{"compound": "Ag2 Ga1 Sb1 Se4", "space_group": "Cmme", "method": "PET-MAD-S 1.6 (machine-learned potential)", "bulk modulus [GPa]": 63}
{"compound": "C6H8Cl4Hg2N2", "space_group": "P-1", "method": "r²SCAN+D3(BJ)", "volume [Å³ per atom]": 14, "lab value": "volume 13.95 Å³/atom (100 K, diffraction)"}